Q: What does PBEsol give for AuCuSn₈ [C222, no. 21] (remark: doubtful)?
A: The electronic density of states near the Fermi level (within about 0.2 eV) is 0.487 states/eV per atom.

Task: estimate the r2SCAN result for SnGeHf₂O₈ [Cmm2, no. 35] (under an applied pressure of 2 GPa).
Answer: hole effective mass (harmonic mean over directions) 1.838 m_0

Task: estimate the MACE-MPA-0 (machine-learned potential) result for Fe2O3 [R-3c] (+3% biaxial strain in the (0001) plane).
Answer: E(ε) − E(0) 19.10 meV per atom and mean in-plane normal stress in the tension-positive convention 9.644 GPa

Task: estimate the PBEsol result for Ta2MoCd [Fm-3m].
Answer: mean atomic volume 17.3 Å3/atom

Q: What does r2SCAN give for Nb₆CN₂ [P-3m1, no. 164] (remark: doubtful: the average over energy may be far from the value at the Fermi level itself, and can even change the other way)?
A: The electronic density of states near the Fermi level (within about 0.2 eV) is 0.414 states/eV per atom.

Task: estimate the PBEsol result for K₄Ag₂AsBi [Amm2, no. 38] (+1.5% (001) biaxial strain).
Answer: E(ε) − E(0) 1.239 meV per atom and mean in-plane normal stress in the tension-positive convention 0.413 GPa

Q: What does PBE0 give for ScInN₂ [R-3m, no. 166]?
A: The theoretical band gap is 2.86 eV.

Task: estimate the PBEsol result for WCoGe₂Si₂ [P4/mmm, no. 123].
Answer: elastic constant C33 351.1 GPa, elastic constant C44 81.64 GPa, νH 0.268, polycrystalline longitudinal sound velocity 5.938 km/s, polycrystalline transverse sound velocity 3.342 km/s and θD from the mean sound velocity 465.7 K

Measurements on unstrained In2Ge2O7 (C2/m) find a volume of 12.54 Å³/atom (diffraction).
Q: What does r2SCAN give for In₂Ge₂O₇ [Fd-3m, no. 227] (+0.5% (110) biaxial strain)?
A: The mean atomic volume is 10.5 Å3/atom.

Q: What does PBEsol give for spinel MgRh₂O₄ (ε_biax = +2% in the (111) plane, all other strains zero)?
A: The conduction-band effective mass is 0.82 m_0.

Q: What does PET-OMat-S (machine-learned potential) give for HfZr [R-3m, no. 166] (under an applied pressure of 3 GPa)?
A: The enthalpy relative to the P-6m2 phase is 54.04 meV per atom.

Q: What does PBE give for Mg₃Zn₃SSe₅ [Cm, no. 8] (+2.25% (001) biaxial strain)?
A: The mean atomic volume is 25.3 Å3/atom.

Task: estimate the HSE06@PBE result for Ga2AlP3 [Cmc21] (Cmc21 order with 33% unlike pairs).
Answer: theoretical band gap 2.31 eV

In the lab, unstrained Ta2O5 (phase not stated) shows a band gap of 4.2 eV (300 K).
Task: estimate the HSE06@PBE result for Ta₂O₅ [Cmmm, no. 65] (ε_biax = -1.5% in the (010) plane, all other strains zero).
Answer: theoretical band gap 4.12 eV

Task: estimate the PET-OMAD-S (machine-learned potential) result for CdZnSSe [R3m] (on the lattice of HgZnSSe).
Answer: compression modulus 58 GPa

Task: estimate the PET-MAD-S 1.6 (machine-learned potential) result for Zr₂Ti₃N₅ [I4/mmm, no. 139] (-1.5% (001) biaxial strain).
Answer: E(ε) − E(0) 9.152 meV per atom and mean in-plane normal stress in the tension-positive convention -9.445 GPa

Task: estimate the PBE+D3(BJ) result for In4AlGaSe3S3 [Cm] (+2% biaxial strain in the (001) plane, other dimensions held).
Answer: hole effective mass (harmonic mean over directions) 0.427 m_0, E(ε) − E(0) 6.902 meV per atom and mean in-plane normal stress in the tension-positive convention 2.296 GPa

Task: estimate the PBEsol result for a two-dimensional crystal of InSe (uniaxial ε = +4% along the shortest lattice translation).
Answer: VBM depth below vacuum 5.35 eV

Task: estimate the PBE result for WSiAs [P4/nmm, no. 129].
Answer: compression modulus 168 GPa

When unstrained WMoS4 (alloy, P63/mmc) is measured, the band gap is 1.4 eV (photoluminescence at ambient conditions).
Q: What does PBE+D3(BJ) give for WMoS4 [P-6m2] (+2% biaxial strain in the (0001) plane, other dimensions held)?
A: The theoretical band gap is 0.59 eV.

In the lab, Ca3SiO (Imma) shows a band gap of 0.87 eV (powder, diffuse reflectance).
Task: estimate the B3LYP result for Ca₃SiO [Imma, no. 74].
Answer: theoretical band gap 0.99 eV

Q: What does LDA give for Mg6GeZnSe8 [C2/m]?
A: The hole effective mass (harmonic mean over directions) is 0.582 m_0.

Q: What does GFN1-xTB (tight binding) give for Co3RuSi8 [Cmmm] (remark: without LO-TO splitting)?
A: The ω_max(Γ) is 406 1/cm.

Task: estimate the r2SCAN result for VHfCN [R3m].
Answer: electronic density of states near the Fermi level (within about 0.2 eV) 0.439 states/eV per atom and avg. Fermi velocity vF 4.087 10⁵ m/s

Q: What does vdW-DF-cx+U give for Pb₆SSe₅ [Cm, no. 8]?
A: The conduction-band effective mass is 0.24 m_0.

Q: What does PBEsol give for MgGeN₂ [P3m1, no. 156]?
A: The compression modulus is 139 GPa.

Experimentally, NiAl (Pm-3m) has a shear modulus of 71.5 GPa (polycrystal, 295 K), a Young's modulus of 184 GPa (293 K), a C11 of 204.6 GPa (single crystal), a C12 of 135.4 GPa (single crystal), a C44 of 112 GPa (B2, single crystal, 298 K) and a Poisson's ratio of 0.31 (CsCl type (B2)).
Q: What does EAM (force field) give for B2 NiAl [Pm-3m, no. 221]?
A: The arithmetic mean of the Voigt and Reuss shear moduli is 24.30 GPa, the Hill-averaged Young's modulus is 67.42 GPa, the elastic constant C11 is 104.2 GPa, the elastic constant C12 is 97.28 GPa, the elastic constant C44 is 65.41 GPa and the νH is 0.387.

Task: estimate the PBE+U result for Ir₂MnF₁₂ [I-42d, no. 122].
Answer: a-axis length 7.776 Å and cell length c 16.30 Å

Q: What does PBEsol give for ZrTa₂C₃ [P2₁/m, no. 11]?
A: The mean atomic volume is 11.5 Å3/atom.

Task: estimate the PBE result for PdRh2O4 [Fd-3m].
Answer: theoretical band gap 0.00 eV

When PrBi2O4I (P4/mmm) at ambient pressure is measured, the volume is 18.94 Å³/atom (diffraction).
Task: estimate the PBEsol result for PrBi₂O₄I [P4/mmm, no. 123] (under an applied pressure of 16 GPa).
Answer: mean atomic volume 15.7 Å3/atom

Task: estimate the optB88-vdW result for NbP [I4₁md, no. 109] (under an applied pressure of 2.5 GPa).
Answer: mean atomic volume 16.0 Å3/atom